PBE+D3(BJ) gives KRbSn<sub>2</sub>O<sub>3</sub> (R-3m) ((0001)-plane biaxial strain: -0.8%) an E<sub>strain</sub> of 0.884 meV atom⁻¹ and an average in-plane normal stress (+ tensile, − compressive) of -0.787 GPa.

r²SCAN+D3(BJ) predicts that HfSnS<sub>4</sub> (P3m1) has a formation energy per atom of -1.24 eV/atom.

r²SCAN predicts that ordered PbSi<sub>0.5</sub>Ge<sub>1.5</sub> (Cm) has a DOS within ~0.2 eV of E<sub>F</sub> of 0.071 states/eV per atom.

PBE+D3(BJ) gives AlBNP (P-6m2) (at 4 GPa) a calculated lowest direct bandgap of 0.643 eV.

PBEsol gives Cu<sub>2</sub>InAlO<sub>4</sub> (P-3m1) ((0001)-plane biaxial strain: +1.6%) a mean atomic volume of 12.0 Å³/atom.

r²SCAN+rVV10 predicts that GeBi<sub>3</sub>InTe<sub>7</sub> (P3m1) (at 1 gigapascals) has a mean atomic volume of 31.8 Å³/atom.

optB88-vdW predicts that ilmenite-type zinc metastannate has a CBM effective mass of 0.20 m_e.

PBE predicts that PdAuAgIn (F-43m) ((111) plane strained biaxially by +1.5%, remaining dimensions unchanged) has a calculated band gap E<sub>g</sub> of 0.00 eV.

r²SCAN predicts that Li<sub>2</sub>CoNiO<sub>4</sub> (I-4m2) has a magnetic moment of 0.31 μ_B/atom.

LDA predicts that AuTlAsCl (P3m1) (at 3 gigapascals) has a calculated band gap E<sub>g</sub> of 0.00 eV.

TPSS gives Li<sub>2</sub>VNbO<sub>6</sub> (R-3) a calculated band gap E<sub>g</sub> of 1.45 eV.

PET-MAD-S 1.6 (machine-learned potential) predicts that CsGeBrI<sub>2</sub> (P4/mmm) (at the lattice parameters of CsGeClI<sub>2</sub>) has a frequency of the lowest Γ-point optical mode (negative values denote imaginary frequencies) of -77.28 cm-1.

PET-OMat-S (machine-learned potential) gives Ta2NbSi6 (C222) (+0.8% biaxial strain in the (100) plane) an E<sub>strain</sub> of 2.435 meV atom⁻¹ and an average in-plane normal stress (+ tensile, − compressive) of 3.252 GPa.

GFN1-xTB (tight binding) predicts that ordered Sn<sub>0.375</sub>Ge<sub>0.625</sub> (Cm) has a mean atomic volume of 27.3 Å³/atom.

r²SCAN predicts that ordered Hf<sub>0.2</sub>Ti<sub>0.8</sub>N (Immm) has a mean atomic volume of 10.0 Å³/atom.

PBE+U predicts that Mn2HgF6 (P42/mnm) has a formation energy per atom of -2.54 eV/atom.

LDA predicts that rutile germanium oxide (under uniaxial strain of +0.75% in the [110] direction) has a calculated lowest direct bandgap of 1.076 eV. In the lab, unstrained GeO2 (rutile, P42/mnm) shows a band gap of 4.68 eV.

RPBE predicts that bismuth nickelate (R3c) (FM) (remark: doubtful) has a formation energy per atom of -0.80 eV/atom.

WC predicts that Pb2SSe (P4/nmm) (+1.5% biaxial strain in the (001) plane) has a harmonic mean of the directional hole effective masses of 0.127 m_e.

SevenNet-l3i5+D3(BJ) (machine-learned potential) predicts that Ga<sub>2</sub>SiO<sub>5</sub> (Pnnm) has a mean atomic volume of 11.9 Å³/atom.

PET-OMAD-S (machine-learned potential) predicts that hcp palladium (P6<sub>3</sub>/mmc) ((10-10)-plane biaxial strain: +2%) has an E<sub>strain</sub> of 6.764 meV atom⁻¹ and an average in-plane normal stress (+ tensile, − compressive) of 3.898 GPa.

GFN1-xTB (tight binding) predicts that WMoS4 (R3m) (remark: doubtful: it relaxed to a cell whose proportions differ from the given one's by over 8%) has a harmonic mean of the directional hole effective masses of 0.663 m_e.

r²SCAN predicts that Al (Fm-3m) (at 12 GPa) has a DOS within ~0.2 eV of E<sub>F</sub> of 0.312 states/eV per atom, an average electron speed at the Fermi level of 15.77 10⁵ m/s and a melting temperature T<sub>m</sub> of 1848 K. When Al (cubic, Fm-3m) at ambient pressure is measured, the melting point is 933.5 K.

GW (G₀W₀@PBEsol) predicts that rock-salt calcium selenide (Fm-3m) has a calculated band gap E<sub>g</sub> of 3.66 eV. As measured, it has a band gap of 3.85 eV (NaCl structure, 2 K, indirect, X-Gamma).

r²SCAN gives NaCl-type lithium bromide (+1.8% [001]/[110] shear strain) a frequency of the lowest Γ-point optical mode (negative values denote imaginary frequencies) of 158.0 cm-1, a mean electronic dielectric constant ε<sub>∞</sub> of 3.216 and an orientationally averaged refractive index in the long-wavelength limit of 1.793. Measurements on unstrained LiBr (Fm-3m) find an electronic permittivity of 3.17. Measurements on unstrained LiBr (cubic, Fm-3m) find a refractive index of 1.778 (single crystal, at 1000 nm, 298 K).

optB88-vdW predicts that Ti2Cl3I3 (Amm2) (+1% uniaxial strain along [100], other dimensions held) has a maximum local spin moment of 0.001 Bohr magnetons.

LDA predicts that ordered Ba<sub>0.75</sub>Sr<sub>0.25</sub>Te (Pm-3m) (under uniaxial strain of -2% in the [110] direction) has a harmonic mean of the directional hole effective masses of 0.317 m_e, an E<sub>strain</sub> of 1.968 meV atom⁻¹ and a σ (uniaxial, tension positive) of -0.800 GPa.

PBE0@PBE gives ordered SnS<sub>1.5</sub>Se<sub>0.5</sub> (P3m1) ((0001)-plane biaxial strain: -0.5%) a calculated lowest direct bandgap of 2.473 eV.

PET-OMat-S (machine-learned potential) predicts that Mo<sub>3</sub>RuPt<sub>2</sub>Si<sub>3</sub> (P3m1) (remark: without LO-TO splitting) has a highest phonon wavenumber at q = 0 (without LO–TO splitting) of 330 cm-1.

PBE predicts that Sr<sub>2</sub>BiNbO<sub>6</sub> (Pmm2) has a CBM effective mass of 1.81 m_e.

SevenNet-l3i5 (machine-learned potential) gives silicon clathrate VIII (under uniaxial strain of +1.2% in the [001] direction) a mean atomic volume of 22.7 Å³/atom. Experiment gives unstrained Si (Fd-3m) a volume of 20.02 Å³/atom (diffraction).

LDA predicts that TaVS<sub>2</sub>Se<sub>2</sub> (P3m1) (remark: doubtful: it includes the strain energy of another functional's geometry) has a formation energy per atom of -0.99 eV/atom.